MACE-MPA-0 (machine-learned potential) predicts that tetragonal CoAgCu in I4mm has a volume of 13.7 A^3/atom.

rev-vdW-DF2 predicts that Va_N (q = 0) in monoclinic CoC2N2S2 in C2/m (28-atom supercell) (remark: doubtful) has a cell spin magnetic moment of 3.054 Bohr magnetons and a largest on-site spin moment of 0.835 Bohr magnetons.

PBEsol+U gives cubic CaTiO3 in Pm-3m a theoretical bandgap energy of 2.29 eV. When CaTiO3 (Pnma) is measured, the band gap is 3.2 eV (powder, 295 K, UV-vis absorption).

GGA-PBE predicts that the orthorhombic Ti2Mo2CN(1 0 0) surface in Imm2 (6.3-Å-thick slab) has a ⟨dNN⟩ of 2.024 Å, a film thickness (nucleus to nucleus) of 4.547 Å and a minimum interatomic distance of 1.956 Å.

PET-MAD-S 1.6 (machine-learned potential) predicts that the (100) surface of Cd3STe2 in I-4m2 (4.5 Å film) has a surface energy γ of 0.26 J m-2.

LDA gives the orthorhombic WSiGe(0 1 0) surface in Cmmm (4.0-Å-thick slab) an E_vac − EF of 4.67 eV.

GGA-PBE gives a sheet of monoclinic NbMoS4 in Cm (2L) a theoretical bandgap energy of 0.00 eV.

HSE06@PBE gives monoclinic Zn6SeTe5 in C2 a theoretical bandgap energy of 2.09 eV.

optB86b-vdW predicts that the (001) surface of B-Ta2O5 in C2/c (5.4 Å film) (remark: doubtful: it includes the strain energy of another functional's geometry) has a surface energy γ of 1.84 J m-2.

PET-OMat-S (machine-learned potential) gives monoclinic ordered Ge0.25Si0.75C in Cm a volume of 11.4 A^3/atom.

r²SCAN predicts that orthorhombic ordered In0.25Al0.75As in Amm2 has a me* of 0.31 m₀.

SevenNet-0 (machine-learned potential) predicts that Va_Pt (q = 0) in monoclinic PtSn4 in C2/c (30-atom simulation cell, Sn-rich chemical potentials) has a formation energy of 0.23 eV.

LDA predicts that body-centered cubic tantalum has a volume of 17.2 A^3/atom. Experimentally, it has a volume of 18.01 Å³/atom (diffraction).

GGA-PBE gives Va_Cs (q = 0) (12-fold site) in trigonal Cs3ScV2O8 in P-3m1 (relative to the pure elements, supercell of 28 atoms) a formation energy of 4.10 eV.

WC predicts that the cubic AuAgZn2(1 1 0) surface in Fm-3m (4.4-Å-thick slab) has a D(E) averaged from about 0.2 eV below to about 0.2 eV above EF of 0.530 states/eV per atom.

GGA-PBEsol gives Va_Se (q = 0) (3-fold site) in a sheet of antimony selenide (Sb2Se3) (35-atom supercell) a vertical height h between the lowest and highest atoms of 6.798 Å, an average outward displacement of the defect's nearest neighbors of -0.090 Å and a max. displacement of host atoms of 0.122 Å.

GGA-PBEsol predicts that monoclinic GeSi3C3Sn in Cm has a D(E) averaged from about 0.4 eV below to about 0.4 eV above EF of 0.098 states/eV per atom.

r²SCAN+rVV10 predicts that the (110) surface of cubic Cs3AlF6 in Fm-3m (6.5 Å film) has an IP of 6.62 eV.

HSE06@PBE predicts that InGa2AlO6 in Cm has a theoretical bandgap energy of 4.08 eV.

GGA-PBE gives orthorhombic Mn2PtNi in Cmmm a theoretical bandgap energy of 0.00 eV.

PET-OMat-S (machine-learned potential) gives the orthorhombic Nb2WCN2(0 1 0) surface in Amm2 (4.4-Å-thick slab) a surface energy γ of 2.74 J m-2.

GGA-PBE predicts that B2 MgRh has a D(E) averaged from about 0.4 eV below to about 0.4 eV above EF of 0.695 states/eV per atom.

SevenNet-0+D3(BJ) (machine-learned potential) predicts that Ge2CO2 in I-4m2 has a volume of 11.9 A^3/atom.

GGA-PBE gives the (0001) surface plane of hexagonal indium (In) in P63/mmc (5.5-Å-thick slab) an E_vac − EF of 3.93 eV. Experimentally, In (I4/mmm) has a work function of 4.12 eV.

SevenNet-l3i5+D3(BJ) (machine-learned potential) predicts that monoclinic Bi2Sb2SeTe5 in Pm has a lowest optical-branch frequency at the BZ center (negative for an imaginary mode) of 38.97 1/cm.

PET-OMAD-S+D3(BJ) (machine-learned potential) predicts that a sheet of Bi2Te3 in R-3m (1 layer) has an energy of cleavage of 0.71 J m-2.

GGA-PBE gives Ag substituting for Mg (site 2 of 2) in Mg2HgZn2Te5 in Cm (1 in 6) (remark: doubtful) a cell spin magnetic moment of 0.003 Bohr magnetons and a largest on-site spin moment of 0.000 Bohr magnetons.

PET-OMat-S (machine-learned potential) gives a neutral Ni-on-Mn antisite in MnCoNi6 in P4/mmm (32-atom cell, from the pure elements) a formation energy of 0.50 eV.

GGA-PBE gives tetragonal Co2Cu in I4/mmm a magnetization M of 1.06 μB/atom.

GGA-PBEsol predicts that LiSrAl3P4 in P-43m has a volume of 22.2 A^3/atom.

GGA-PBEsol gives the monoclinic ordered HfSi0.5Sn0.5(0 1 0) surface in P21/m (3.9-Å-thick slab) a surface energy γ of 1.67 J m-2.

GFN1-xTB (tight binding) predicts that monoclinic ordered In0.75Al0.25N in Cm has a volume of 16.1 A^3/atom.